[HSE] cubic perovskite lanthanum aluminum oxide: calculated band gap = 4.90 eV; vs measured: LaAlO3 (perovskite): band gap = 5.6 eV (d-state bandgap)
[SCAN0] HgAl2Te4 in P-42m: calculated band gap = 2.29 eV
[M06-SX] C22H12S2 in P2_1, at 6 GPa: calculated band gap = 1.82 eV
[GGA-PBEsol] Al3B4N6As in R3m, +0.8% biaxial strain in the (0001) plane: calculated band gap = 0.00 eV
[HSE] palmierite-type strontium orthovanadate, +1.5% uniaxial strain along [1-100]: calculated band gap = 5.22 eV; vs measured: unstrained Sr3V2O8 (R-3m): band gap = 3.75 eV (powder, UV-vis diffuse reflectance)
[r²SCAN] NaLi2LuP2 in P-3m1: calculated band gap = 0.83 eV
[HLE16] β-lithium nitride, +4.5% shear strain between [11-20] and [1-100]: calculated band gap = 2.09 eV; vs measured: unstrained Li3N (P6/mmm): band gap = 2.2 eV (300 K)
[HSE03] ZnAuSb in P6_3mc: calculated band gap = 0.00 eV
[HSE] Lu2CuO4 in I4/mmm: calculated band gap = 0.00 eV
[vdW-DF-cx] ZrTaGaC in P3m1: calculated band gap = 0.00 eV
[HSE] GeSi10C5 in P3m1, at 8 GPa: calculated band gap = 0.00 eV
[N12] C2H8CoN2O4Te2 in P21/c, at 8 GPa: calculated band gap = 0.00 eV
[r²SCAN] Al4Ru2CoCu in Amm2, on the lattice of Ti4Ru2CoCu: calculated band gap = 0.00 eV
[r2SCAN+D3(BJ)] CO2 in P42/mnm, at 2 GPa: calculated band gap = 7.32 eV
[DD-PBE0] Al4As3Sb in I2_12_12_1: calculated band gap = 1.76 eV
[N12-SX] V2Pt2Se7Te in P3m1, spins alternating (10-10) planes: calculated band gap = 0.00 eV